Computed values

DFT-r2SCAN gives LuRe2CP (Cmcm) a volume per atom of 14.8 A^3/atom.
DFT-HSE06 gives Zr2TiBi3 (#194) a theoretical energy gap of 0.00 eV.
r2SCAN linear response, mean field predicts that Ni9O8F2 (#12) (transition: Curie) has a MFA Curie temperature from linear-response Jij of 546 K.
DFT-PBE predicts that U3N2Po2 (#139) has a volume per atom of 22.7 A^3/atom.
DFT-r2SCAN predicts that K5Na3S4 (#121) has an electronic part of the relative permittivity at the r²SCAN level of 3.06.
DFT-PBE predicts that RbCaU2Se4 (R-3m) has a net magnetic moment μ of 0.78 Bohr magnetons per atom.
As measured, Fe2O3 (γ, Fd-3m) has a saturation moment per atom of 0.46 μB (extrapolated to 0 K). r2SCAN+U predicts that Fe2O3 (#160) has a net magnetic moment μ of 0.00 Bohr magnetons per atom.
DFT-r2SCAN predicts that Be4MoO3N2 (P3m1) has a net magnetic moment μ of 0.00 Bohr magnetons per atom.
r2SCAN+rVV10 gives NaTl2CrCl6 (#164) a net magnetic moment μ of 0.00 Bohr magnetons per atom.
When CsH5O3 (Pca21) is measured, the volume is 11.31 Å³/atom (diffraction). RPBE predicts that CsOH·2H2O (P4mm) (compare: structure) has a V_RPBE of 13.92 A^3/atom and an E_form (GGA-RPBE) of -1.058 eV per atom.
DFT-PBE predicts that ScSeCl (Pmmn) has a volume per atom of 28.8 A^3/atom.
r2SCAN+rVV10 predicts that Na2GeS3 (Cc) has an elastic shear modulus of 12 GPa and a tensile modulus of 31 GPa.
DFT-PBE gives Mg2NiMnO4 (P4/mmm) a net magnetic moment μ of 0.00 Bohr magnetons per atom.
r2SCAN+rVV10, harmonic gives Sm3Mg2N5S2 (#129) a lowest Γ-point optical phonon frequency (r2SCAN, negative if imaginary) of 18 cm⁻¹, a r2SCAN frequency of the highest-lying Γ phonon before the LO-TO correction of 2390 cm⁻¹, a minimum r2SCAN phonon frequency at cell-doubling zone-boundary points (negative if imaginary) of 5 cm⁻¹, a most negative vibrational frequency with the r2SCAN meta-GGA (0 if all frequencies are real) of 0 cm⁻¹, a max. phonon freq. (r2SCAN) of 2391 cm⁻¹ and a r²SCAN mean phonon frequency of 290 cm⁻¹.
r2SCAN+rVV10 gives Ni2MnS3 (#194) a net magnetic moment μ of 0.00 Bohr magnetons per atom.
G₀W₀@r2SCAN predicts that LiTlPo (#62) (start: r²SCAN) has a lowest direct QP gap from one-shot GW starting from r2SCAN of 1.48 eV and a minimum direct gap minus fundamental gap from G0W0 on top of r2SCAN of 0.36 eV.